Simulation summary

| Formula | Symmetry | System | Theory | Remark | Result | expt. |
|---|---|---|---|---|---|---|
| LaZnGe | P-6m2 | - | DFT (r2SCAN) | - | unit-cell edge length a 4.267 Å; c-axis length 4.418 Å; ρ 6.601 g cm⁻³; mean nearest-neighbor separation 2.745 Å; avg. distance from Ge to its 3 NNs 2.464 Å | - |
| orthorhombic Cu2GeSe3 | - | under biaxial strain of -1% in the (010) plane | DFT (r2SCAN) | - | unit-cell edge length a 3.947 Å; unit-cell parameter b 11.81 Å; c-axis length 5.482 Å; ρ 5.673 g cm⁻³; mean nearest-neighbor separation 2.378 Å; shortest center-to-vertex distance in the Se coordination polyhedron 2.372 Å | Cu2GeSe3 (Imm2): a = 5.589, c = 5.485 Å (298 K, on the paper's own axes); unstrained Cu2GeSe3 (Imm2): density = 5.57 g/cm³ |
| TaNb2W2Mo | Cmmm | - | DFT (r2SCAN) | - | unit-cell edge length a 3.219 Å; unit-cell parameter b 4.597 Å; c-axis length 13.57 Å; ρ 13.74 g cm⁻³; mean nearest-neighbor separation 2.770 Å | - |
| CsLuO2 | P63/mmc | - | DFT (PBEsol) | - | unit-cell edge length a 3.436 Å; c-axis length 13.44 Å; ρ 8.211 g cm⁻³; mean nearest-neighbor separation 2.454 Å | CsLuO2 (phase not stated): density = 7.8 g/cm³ |
| Li2MoBr6 | R-3 | - | r²SCAN+rVV10 | - | unit-cell edge length a 6.567 Å; c-axis length 18.16 Å; ρ 4.330 g cm⁻³; mean nearest-neighbor separation 2.580 Å | - |
| Cs2PbF6 | P-3m1 | at 6 GPa | DFT (r2SCAN) | - | unit-cell edge length a 6.151 Å; c-axis length 4.683 Å; ρ 6.353 g cm⁻³; mean nearest-neighbor separation 2.247 Å; shortest center-to-vertex distance in the F coordination polyhedron 2.063 Å; first-shell F bond distance (max.) 2.063 Å | - |
| ZrAsSe | C2/m | - | DFT (r2SCAN) | - | unit-cell edge length a 6.402 Å; unit-cell parameter b 12.85 Å; c-axis length 3.689 Å; ρ 6.566 g cm⁻³; mean nearest-neighbor separation 2.655 Å; avg. distance from As to its 6 NNs 2.775 Å | - |
| InGaZnO4 | R3m | +1% uniaxial strain along [0001] | DFT (r2SCAN) | - | unit-cell edge length a 3.300 Å; c-axis length 26.02 Å; ρ 6.371 g cm⁻³; mean nearest-neighbor separation 1.986 Å; shortest center-to-vertex distance in the Ga coordination polyhedron 1.906 Å; first-shell Ga bond distance (max.) 1.980 Å | InGaZnO4 (amorphous): density = 5.9 g/cm³ (film, X-ray reflectivity) |
| Hg3BeSeTe3 | Pmm2 | - | hybrid DFT (HSE06) | - | unit-cell edge length a 4.380 Å; unit-cell parameter b 8.760 Å; c-axis length 6.295 Å; ρ 7.375 g cm⁻³; mean nearest-neighbor separation 2.571 Å | - |
| 3R-MoS2 | R3m | +1% uniaxial strain along [1-100] | HSE06+D3 | - | unit-cell edge length a 3.157 Å; c-axis length 18.60 Å; ρ 4.996 g cm⁻³; mean nearest-neighbor separation 2.381 Å; shortest center-to-vertex distance in the Mo coordination polyhedron 2.381 Å; first-shell Mo bond distance (max.) 2.390 Å | unstrained MoS2 (3R, R3m): density = 5.0098 g/cm³ (single crystal); unstrained MoS2 (rhombohedral, R3m): a = 3.16, c = 18.45 Å |
| D023 Pd3In | - | - | DFT (r2SCAN) | - | unit-cell edge length a 4.086 Å; c-axis length 15.30 Å; ρ 11.28 g cm⁻³; mean nearest-neighbor separation 2.794 Å; shortest center-to-vertex distance in the In coordination polyhedron 2.798 Å; first-shell In bond distance (max.) 2.890 Å | - |
| TaAu | Pmmn | - | DFT (r2SCAN) | - | unit-cell edge length a 3.138 Å; unit-cell parameter b 3.705 Å; c-axis length 6.040 Å; ρ 17.87 g cm⁻³; mean nearest-neighbor separation 2.838 Å | - |
| TiSi3C4 | P3m1 | - | DFT (r2SCAN) | - | unit-cell edge length a 3.126 Å; c-axis length 10.40 Å; ρ 3.398 g cm⁻³; mean nearest-neighbor separation 1.906 Å | - |
| Mg6ZrSn | Amm2 | - | DFT (r2SCAN) | - | unit-cell edge length a 5.134 Å; unit-cell parameter b 6.110 Å; c-axis length 11.30 Å; ρ 3.332 g cm⁻³; mean nearest-neighbor separation 3.028 Å | - |
| AlB2-type ScB2 | - | - | DFT (r2SCAN) | - | unit-cell edge length a 3.142 Å; c-axis length 3.526 Å; ρ 3.666 g cm⁻³; mean nearest-neighbor separation 2.053 Å; avg. distance from Sc to its 12 NNs 2.530 Å | a = 3.146, c = 3.518 Å (hexagonal), density = 3.65 g/cm³ |
| CsLiMnTe2 | I-4m2 | +0.8% biaxial strain in the (001) plane | hybrid DFT (HSE06) | not the ground state | unit-cell edge length a 4.652 Å; c-axis length 15.63 Å; ρ 4.419 g cm⁻³; mean nearest-neighbor separation 3.048 Å; shortest center-to-vertex distance in the Cs coordination polyhedron 4.041 Å; first-shell Cs bond distance (max.) 4.041 Å | - |
| Ga4P3As | R3m | - | DFT (r2SCAN) | - | unit-cell edge length a 3.892 Å; c-axis length 38.14 Å; ρ 4.447 g cm⁻³; mean nearest-neighbor separation 2.369 Å | - |
| Cs2PbCl2At2 | I4/mmm | under an applied pressure of 1.5 GPa | DFT (r2SCAN) | - | unit-cell edge length a 5.601 Å; c-axis length 18.75 Å; ρ 5.442 g cm⁻³; mean nearest-neighbor separation 3.172 Å | - |
| KScSe2 | R3m | - | DFT (r2SCAN) | - | unit-cell edge length a 3.978 Å; c-axis length 22.99 Å; ρ 3.825 g cm⁻³; mean nearest-neighbor separation 2.866 Å; avg. distance from K to its 6 NNs 3.278 Å | - |
| LiBa2RuO6 | Fm-3m | - | DFT (r2SCAN) | - | unit-cell edge length a 8.054 Å; ρ 6.085 g cm⁻³; mean nearest-neighbor separation 2.104 Å | - |
| Cu5Ag | P2/m | - | DFT (r2SCAN) | - | unit-cell edge length a 3.701 Å; unit-cell parameter b 3.701 Å; c-axis length 5.747 Å; ρ 9.467 g cm⁻³; mean nearest-neighbor separation 2.540 Å; avg. distance from Ag to its 12 NNs 2.631 Å | - |
| RhNiCuGa | F-43m | - | DFT (r2SCAN) | - | unit-cell edge length a 5.812 Å; ρ 9.976 g cm⁻³; mean nearest-neighbor separation 2.517 Å | - |
| VRh | Cmcm | - | DFT (r2SCAN) | - | unit-cell edge length a 6.915 Å; unit-cell parameter b 7.700 Å; c-axis length 4.041 Å; ρ 9.499 g cm⁻³; mean nearest-neighbor separation 2.508 Å | - |
| rhombohedral LaGaO3 | R-3c | - | DFT (r2SCAN) | - | unit-cell edge length a 5.539 Å; c-axis length 13.36 Å; ρ 7.204 g cm⁻³; mean nearest-neighbor separation 2.068 Å; shortest center-to-vertex distance in the Ga coordination polyhedron 1.979 Å; first-shell Ga bond distance (max.) 1.979 Å | a = 5.543, c = 13.433 Å (diffraction); LaGaO3 (perovskite, Pnma): density = 7.208 g/cm³ (from unit-cell volume) |
| AlPbO3 | P-31m | - | hybrid DFT (HSE06) | - | unit-cell edge length a 5.042 Å; c-axis length 6.680 Å; ρ 6.373 g cm⁻³; mean nearest-neighbor separation 1.932 Å; shortest center-to-vertex distance in the Pb coordination polyhedron 2.065 Å; first-shell Pb bond distance (max.) 2.065 Å | - |
| Mg2In3GaO8 | R-3m | -2.4% biaxial strain in the (11-20) plane | DFT (r2SCAN) | - | unit-cell edge length a 6.174 Å; c-axis length 14.75 Å; ρ 5.914 g cm⁻³; mean nearest-neighbor separation 2.021 Å; shortest center-to-vertex distance in the O coordination polyhedron 1.933 Å; first-shell O bond distance (max.) 2.172 Å | - |
| delafossite AgAlO2 | R-3m | - | DFT (r2SCAN) | - | unit-cell edge length a 2.879 Å; c-axis length 18.38 Å; ρ 6.298 g cm⁻³; mean nearest-neighbor separation 1.965 Å; shortest center-to-vertex distance in the Ag coordination polyhedron 2.110 Å; first-shell Ag bond distance (max.) 2.110 Å | a = 2.89, c = 18.27 Å |
| Ga4B2As3Sb3 | P3m1 | under biaxial strain of +1% in the (0001) plane | DFT (r2SCAN) | - | unit-cell edge length a 4.034 Å; c-axis length 19.63 Å; ρ 5.347 g cm⁻³; mean nearest-neighbor separation 2.373 Å; shortest center-to-vertex distance in the As coordination polyhedron 2.063 Å; first-shell As bond distance (max.) 2.436 Å | - |
| Cd2Sn2As2BiSb | C2 | - | DFT (r2SCAN) | - | unit-cell edge length a 14.21 Å; unit-cell parameter b 6.302 Å; c-axis length 6.455 Å; ρ 6.079 g cm⁻³; mean nearest-neighbor separation 2.712 Å; β angle of the conventional unit cell 117.0 deg | - |
| V6Mo | R-3 | - | DFT (r2SCAN) | - | unit-cell edge length a 11.19 Å; c-axis length 2.628 Å; ρ 7.017 g cm⁻³; mean nearest-neighbor separation 2.546 Å; shortest center-to-vertex distance in the V coordination polyhedron 2.535 Å; first-shell V bond distance (max.) 3.046 Å | - |
| Y3GeTe2 | P-3m1 | - | DFT (r2SCAN) | - | unit-cell edge length a 4.278 Å; c-axis length 10.72 Å; ρ 5.810 g cm⁻³; mean nearest-neighbor separation 2.984 Å | - |
| LiSrP | P-6m2 | - | DFT (r2SCAN) | - | unit-cell edge length a 4.282 Å; c-axis length 4.250 Å; ρ 3.088 g cm⁻³; mean nearest-neighbor separation 2.735 Å | - |